First-principles data

formula  symmetry  case  experimental value  theory  remark  result
CuLi8  I4/mmm  under biaxial strain of +2% in the (100) plane  -  HSE06 hybrid DFT  -  calculated bandgap energy 0.00 eV
ε-elemental iron  -  -  -  mBEEF  -  density of states N(E) averaged over approximately EF ± 0.2 eV 1.135 states/eV per atom; mean Fermi velocity ⟨vF⟩ 3.751 10⁵ m/s
AuNi3SbSn2  Cm  under biaxial strain of +3% in the (001) plane  -  HSE06 hybrid DFT  -  calculated bandgap energy 0.00 eV
GeIrTa  P-42m  -  -  PET-MAD-S 1.6 (machine-learned potential)  -  bulk modulus K 175 GPa
ordered PtGe0.5Sn0.5  Fdd2  -  -  DFT (PBEsol)  -  θD^el 229.0 K
SrO2 (strontium dioxide)  C2/c  +2.25% shear, axes [010] and [001]  -  vdW-DF-cx  -  calculated bandgap energy 2.76 eV
cubic LaTiO3  Pm-3m  at 4 GPa  LaTiO3 (Pm-3m) at ambient pressure: volume 12.05 Å³/atom (diffraction)  PET-MAD-S 1.6 (machine-learned potential)  -  mean atomic volume 11.9 Å³ per atom
CaFeGe2Pd  I-4m2  -  -  DFT (PBEsol)  not the ground state  density of states N(E) averaged over approximately EF ± 0.2 eV 0.782 states/eV per atom; spin polarization near EF -16.26 %; C11 67.12 GPa; C12 -37.34 GPa; C13 80.71 GPa; C33 153.1 GPa
CaLiSb2  I4/mmm  -  -  HSE06 hybrid DFT  doubtful: it includes the strain energy of another functional's geometry  formation energy from the elements -0.64 eV/atom
Hg3Ir2Sc3  P-62m  constrained to the Sc3Ir2Ag3 lattice  -  MACE-MPA-0 (machine-learned potential)  -  C44 39.03 GPa; Poisson's ratio from the Hill-averaged bulk and shear moduli 0.334; polycrystalline longitudinal elastic wave velocity vl 3.728 km/s; shear sound speed (polycrystalline) 1.860 km/s; θD^el 234.2 K
Mg7Pb  P-6m2  -  -  WC  -  mean atomic volume 23.1 Å³ per atom
MgCd3SeSTe2  Cm  -  -  BLYP  doubtful: it includes the strain energy of another functional's geometry  formation energy from the elements -0.77 eV/atom